Calculated properties

According to r2SCAN, LaIrGe₃ (No. 107) ((001) in-plane biaxial strain of -1%) has a cell parameter a of 4.404 Å, a unit-cell parameter c of 10.18 Å, a volumetric mass density of 9.240 g/cc, a mean nearest-neighbor separation of 2.585 Å, a shortest La nearest-neighbour distance of 3.212 Å and a maximum first-shell La–neighbour separation r_max of 3.510 Å. When unstrained LaIrGe3 (I4mm) is measured, a = 4.434 Å (single crystal, 300 K, single-crystal X-ray diffraction). At the PBE level, MgCdS2 (P3m1) (+3% uniaxial strain along [11-20]) shows a calculated energy gap of 1.83 eV. At the SevenNet-0+D3(BJ) (machine-learned potential) level, GaAl₃N₄ (No. 12) ((001) in-plane biaxial strain of -2%) shows a total energy per atom referenced to zero strain of 10.26 meV atom⁻¹ and an avg. in-plane stress (+ = tension) of -8.415 GPa. At the PBEsol level, Sn₃SiGe₄ (No. 215) ((001) biaxial strain, ε∥ = +2.4%, ε⊥ = 0) shows a mean nearest-neighbor separation of 2.559 Å, a shortest Si nearest-neighbour distance of 2.491 Å and a maximum first-shell Si–neighbour separation r_max of 2.491 Å. At the r2SCAN level, Pb₂RuNbO₆ (No. 87) shows a near-Fermi-level density of states (DOS, window half-width ≈ 0.2 eV) of 0.321 states/eV per atom, a spin polarisation in the vicinity of the Fermi level of -99.90 % and a largest local spin magnetic moment μ_spin of 0.827 Bohr magnetons. According to PBEsol, Sc₃GaN₄ (No. 15) has an energy relative to the Pmmm ordering of 2.931 meV atom⁻¹. At the r2SCAN level, LaPbAlNbO6 (P4/nmm) shows a volumetric mass density of 7.638 g/cc, a mean nearest-neighbor separation of 2.076 Å, a cell parameter a of 5.568 Å and a unit-cell parameter c of 7.881 Å. At the PET-OMAD-S (machine-learned potential) level, LiBe₂SnGe (No. 129) shows an atomic volume of 16.0 Å^3/atom. At the GFN1-xTB (tight binding) level, WMoSe4 (P-6m2) (+2.4% biaxial strain in the (0001) plane) (remark: without LO-TO splitting) shows a highest-frequency Γ mode without LO–TO splitting of 294 cm⁻¹. According to PBEsol, Na3Ag3O2I2 (P-4m2) (+2% biaxial strain in the (001) plane) has a total energy per atom referenced to zero strain of 2.396 meV atom⁻¹ and an avg. in-plane stress (+ = tension) of 1.061 GPa. At the PET-OMAD-S (machine-learned potential) level, Hf₂ZrTiSi₄ (No. 6) ((100) in-plane biaxial strain of +1.5%) shows an atomic volume of 16.7 Å^3/atom. At the PBE level, WZ aluminum arsenide shows a cell parameter a of 4.045 Å, a unit-cell parameter c of 6.646 Å, a volumetric mass density of 3.594 g/cc, a mean nearest-neighbor separation of 2.479 Å, a shortest As nearest-neighbour distance of 2.479 Å and a maximum first-shell As–neighbour separation r_max of 2.490 Å. As measured, AlAs (cubic, F-43m) has a density of 3.76 g/cm³ (300 K). According to HSE06@PBE, ferroelectric LiNbO3 (R3c) (+1.6% uniaxial strain along [0001]) has a calculated min. direct gap of 5.457 eV. Measurements on unstrained LiNbO3 (R3c) find a smallest direct gap of 4.12 eV (optical absorption). According to PBEsol, Li3CaGaTe4 (P-43m) has a lowest q = 0 optical phonon frequency ν_opt (minus sign if imaginary) of 39.64 cm⁻¹. According to optB88-vdW, ReSTe (No. 160) (remark: without LO-TO splitting) has a highest-frequency Γ mode without LO–TO splitting of 360 cm⁻¹. At the r²SCAN+rVV10 level, cubic perovskite CsCaCl3 (Pm-3m) (+3% biaxial strain in the (110) plane, other dimensions held) (remark: without LO-TO splitting) shows a highest-frequency Γ mode without LO–TO splitting of 254 cm⁻¹.